NaLiZnS2 [P3m1], +1.5% biaxial strain in the (0001) plane by hybrid DFT (HSE06) → computed band gap 2.91 eV [experiment: unstrained NaLiZnS2 (alloy, P-3m1): band gap = 3.41 eV (UV-Vis transmission)]